Simulation summary

Mg2Hf2Sc (space group I4/mmm) | HSE06 (remark: doubtful: it includes the strain energy of another functional's geometry) | E$_f$ 0.08 eV atom⁻¹
BaCu$_2$TiS$_4$ (space group I222, No. 23), P = 4.5 GPa | SCAN | calculated lowest direct band-gap energy E$_{dir}$ 0.601 eV
Cd$_4$MgSTe$_4$ (space group R3m, No. 160) | r²SCAN+SOC | atomic volume 32.8 Å³ per atom
chloranil (C$_6$Cl$_4$O$_2$), +1.5% (001) biaxial strain | r²SCAN+D3(BJ) | directionally averaged hole effective mass (harmonic mean) 2.844 m_e
hafnium nitride (HfN) (space group P6$_3$/mmc, No. 194), uniaxially strained by -0.75% along [0001] | r²SCAN+rVV10 | D(E) averaged from about 0.2 eV below to about 0.2 eV above E$_F$ 0.241 states/eV per atom | strain energy 1.067 meV per atom | applied uniaxial stress (σ > 0 for tension) -4.163 GPa
MoAg (space group R$\bar{3}$m, No. 166) | WC | D(E) averaged from about 0.2 eV below to about 0.2 eV above E$_F$ 0.751 states/eV per atom | ⟨v$_F$⟩ 5.949 10⁵ m/s
Zn2TiTe4 (space group I-42m) | r2SCAN | crystal density 5.168 g/cc | ⟨d$_{NN}$⟩ 2.635 Å | unit-cell edge length a 6.095 Å | unit cell dimension c 11.92 Å | average distance from the Ti site to its 4 nearest neighbors 2.625 Å
SrPd$_2$GaP (space group I4mm, No. 107) | PBEsol | D(E) averaged from about 0.2 eV below to about 0.2 eV above E$_F$ 0.588 states/eV per atom
Hf3Au (space group P4/mmm) | HSE06 | D(E) averaged from about 0.2 eV below to about 0.2 eV above E$_F$ 0.478 states/eV per atom | ⟨v$_F$⟩ 3.776 10⁵ m/s
Ta2SnO6 (space group C2/c) | r²SCAN+D3(BJ)-ATM | atomic volume 12.9 Å³ per atom; vs lab value: Ta2SnO6 (Cc): volume = 12.85 Å³/atom (diffraction)
LiMn2Rh3 (space group P4/mmm) | PET-OMat-S (machine-learned potential) | second-order elastic constant C$_{44}$ 80.37 GPa | ν$_{VRH}$ 0.301 | longitudinal acoustic velocity (polycrystalline average) 5.086 km/s | shear sound speed (polycrystalline) 2.715 km/s | Debye temperature Θ$_D$ from the average sound velocity 382.0 K
AlInBi$_4$Se$_8$ (space group P2/m, No. 10) | r2SCAN | d$_{min}$(In–first shell) 2.744 Å | longest In–neighbour distance in the first coordination sphere 2.828 Å